First-principles data

| Formula | Symmetry | System | Functional | Result | lab value |
|---|---|---|---|---|---|
| niobium platinum sulfide NbPtS4 | #10 | - | PBE+D3(BJ) | volume 18.8 Å³ per atom | - |
| gallium aluminum oxide GaAlO3 | #8 | 10 GPa | DFT-PBE | longest distance from Ga to its first shell of neighbours 2.031 Å; change in volume -5.266 % | - |
| MnP-type NiGe | - | (001) plane strained biaxially by +2% | DFT-PBE | density of states within about 0.2 eV of the Fermi level 0.280 states/eV per atom | - |
| manganese cobalt sulfide MnCoS2 | #166 | - | DFT (LDA) | density of states within about 0.2 eV of the Fermi level 0.787 states/eV per atom; mean Fermi velocity 2.944 10⁵ m/s; spin polarisation near the Fermi level -44.82 %; largest spin moment on one atom 3.640 μB | - |
| Ti2V2Si3Pd | #6 | under uniaxial strain of +2% in the [001] direction | DFT-r2SCAN | volume 14.7 Å³ per atom | - |
| LuSH | #129 | - | r2SCAN+rVV10 | mean electron mass 0.35 electron masses | - |
| lanthanum boride LaB6 | #221 | 4 GPa | WC | density of states within about 0.2 eV of the Fermi level 0.126 states/eV per atom | - |
| Li2TaSbO6 | R-3 | - | DFT-PBE | lowest optical phonon at the zone centre (negative if imaginary) 92.72 cm⁻¹; mean electronic relative permittivity 4.635; long-wavelength refractive index (mean over directions) 2.153; birefringence (extraordinary less ordinary index) 0.058 | - |
| PtPd2NiSi4 | Pm | +3% biaxial strain in the (001) plane, other dimensions held | DFT-PBEsol | density of states within about 0.2 eV of the Fermi level 0.270 states/eV per atom; mean in-plane stress, positive in tension 10.32 GPa | - |
| cubic VN | - | - | DFT-r2SCAN | volume 8.7 Å³ per atom | volume 8.82 Å³/atom (293 K, diffraction) |
| magnesium oxide MgO | - | - | GW (G₀W₀@PBE) | computed band gap 6.90 eV | band gap 7.7 eV (rock salt) |
| Y2O2Se | #164 | under uniaxial strain of +2% in the [0001] direction | DFT-PBEsol | volume 17.0 Å³ per atom | - |